Simulation summary

formula & symmetry & case & theory & remark & result & experiment \\
\hline
intermetallic BaRhAl2 & R-3m, rhombohedral & - & AM05 & - & volume 24.0 Å³/atom & - \\
cadmium diphosphide & I4_122, tetragonal & - & PET-OMAD-S (machine-learned potential) & - & E_form -0.11 eV per atom & - \\
bismuth oxytelluride & I4/mmm, tetragonal & under biaxial strain of -0.8% in the (110) plane & MACE-MPA-0 (machine-learned potential) & - & lowest ω_opt(Γ) (< 0 if imaginary) 36.86 cm-1 & - \\
silver tungsten sulfide & I-42m, tetragonal & +3% strain along [100], no Poisson relaxation & HSE06 & - & computed energy gap 1.98 eV & - \\
HfFeNiSi2 & I-4m2 & -0.8% uniaxial strain along [001] & PET-OMat-S (machine-learned potential) & without LO-TO splitting & highest Γ-point phonon frequency 515 cm-1 & - \\
ZrSc2Pt3Pd3In3 & Imm2, orthorhombic & under biaxial strain of -1% in the (100) plane & HSE06 & - & DOS near EF (about ±0.4 eV) 0.402 states/eV per atom; strain-induced change in total energy 2.582 meV atom⁻¹; ⟨σ∥⟩ (tension positive) -2.436 GPa & - \\
Cu2Sb-type manganese aluminum germanide & P4/nmm, tetragonal & - & HSE06 & doubtful & volume 16.5 Å³/atom & volume = 15.15 Å³/atom (diffraction) \\
intermetallic Ni4Cu3 & R3, rhombohedral & - & r²SCAN & without LO-TO splitting & highest Γ-point phonon frequency 272 cm-1 & - \\